{"formula": "B2AsN", "sg": "P-4m2", "case": "at 2 GPa", "xc": "B3PW91", "volume [Å³ per atom]": 9.4}
{"formula": "RhNiIn₂", "sg": "P4/mmm", "xc": "r²SCAN", "volume [Å³ per atom]": 15.9}
{"formula": "GdCo₂Ge₂", "sg": "I4/mmm", "xc": "SOGGA", "remark": "not the ground state", "volume [Å³ per atom]": 15.3}
{"formula": "Na₅CuO₄", "sg": "C2/m", "xc": "PBEsol", "volume [Å³ per atom]": 13.8}
{"formula": "Ga₃BP₄", "sg": "R3m", "case": "-1% [0001] uniaxial strain", "xc": "PET-MAD-S 1.6 (machine-learned potential)", "volume [Å³ per atom]": 17.9}
{"formula": "Se", "sg": "C2/m", "xc": "vdW-DF2", "volume [Å³ per atom]": 33.3, "measured": "Se (P21/c): volume = 29.25 Å³/atom (150 K, diffraction)"}
{"formula": "tetragonal KN₃", "xc": "r²SCAN+D3(BJ)", "volume [Å³ per atom]": 15.9, "measured": "volume = 16.62 Å³/atom (diffraction)"}
{"formula": "SnSiC3", "sg": "R-3m", "xc": "r²SCAN+rVV10", "volume [Å³ per atom]": 12.0}
{"formula": "Al₄AsBi₃", "sg": "Pmm2", "xc": "HISS", "volume [Å³ per atom]": 29.1}
{"formula": "WPt₂Cu", "sg": "Cmmm", "xc": "EAM (force field)", "volume [Å³ per atom]": 14.7}
{"formula": "LaPdGe₂Si", "sg": "I4mm", "case": "+2% isotropic strain within the (100) plane", "xc": "MACE-MPA-0 (machine-learned potential)", "volume [Å³ per atom]": 20.4}
{"formula": "Nb₅Zn", "sg": "Cmmm", "xc": "r²SCAN+rVV10", "volume [Å³ per atom]": 17.2}